BaZnMoF7 (space group P21/c, no. 14) by r2SCAN+U => net magnetic moment 0.0 μB/atom
LiPbCeBr6 (space group P-31c, no. 163) by r2SCAN+U => net magnetic moment 0.1 μB/atom
SrSbS3 (space group Pnma) by r2SCAN => nearest neighbours (Sb–S) 2.47 Å, nearest neighbours (Sr–S) 3.09 Å
C12H10Br6CuN2O2 (space group P21/c) by r2SCAN+rVV10 => magnetisation 0.025 T
ScHfN2 (space group P63/mmc, no. 194) by r2SCAN => resistivity times mean free path along worst axis 17.4 ×10⁻¹⁶ Ω m²
Ba3Pd2Zn2 (space group Immm, no. 71) by r2SCAN => formation energy -0.5 eV/atom
Sc2ZnAl5 (space group Pbam, no. 55) by r2SCAN => colour CIELAB (L*) 83, colour CIELAB (a*) -3, colour CIELAB (b*) 0.00, colour CIELAB (C*) 3
TmHBrCl (space group P63mc, no. 186) by r2SCAN+rVV10 shifted to the HSE06 gap => refractive index at long wavelengths 2.03, electronic permittivity 4.11, refractive index at 589 nm 2.08, birefringence at long wavelengths 0.085, birefringence at 589 nm 0.097, Abbe number 30
Bi2CoFeO6 (space group P4mm) by r2SCAN+U => mean Bader basin volume (Bi) 18.7 Å³, mean Bader basin volume (Co) 8.7 Å³, mean Bader basin volume (Fe) 8.7 Å³, mean Bader basin volume (O) 12.9 Å³
C7H11Cl4N2Sb (space group C2/c) by r2SCAN+rVV10 => gap slope with pressure -110 meV/GPa, calculated gap slope with log volume 1.55 eV, calculated least direct gap slope with log volume 1.52 eV, hydrostatic bulk modulus 14.0 GPa
BaAuPuTe3 (space group Cmcm, no. 63) by r2SCAN+rVV10 => mean Bader basin volume (Ba) 28.1 Å³, mean Bader basin volume (Au) 26.1 Å³, mean Bader basin volume (Pu) 22.4 Å³, mean Bader basin volume (Te) 39.1 Å³
Sc5Pt6Al (space group Immm, no. 71) by r2SCAN => field gradient Vzz (Al) -0.47 ×10²¹ V/m², field gradient's asymmetry (Al) 0.49, quadrupole coupling size (Al) 1.66 MHz, highest NQR line (Al) 0.478 MHz
Y2Cu3ZnGe4 (space group P-4m2, no. 115) by r2SCAN => resistivity times mean free path along worst axis 46.5 ×10⁻¹⁶ Ω m²
Ba3Ce2PaP6 (space group C2/m, no. 12) by r2SCAN+rVV10 => sizes of spin moments (with spin-orbit coupling, Ce) 0.57 μB, net spin moment (with spin-orbit coupling) 0.97 μB per formula unit
BaLu2Te4 (space group Pnma) by r2SCAN+rVV10 => volume 34 Å³/atom; vs measured: volume 33.78 Å³/atom (293 K, diffraction)
Sc6GaTe5 (space group C2/m, no. 12) by r2SCAN+rVV10 => nearest neighbours (Sc–Ga) 2.67 Å, nearest neighbours (Sc–Te) 2.92 Å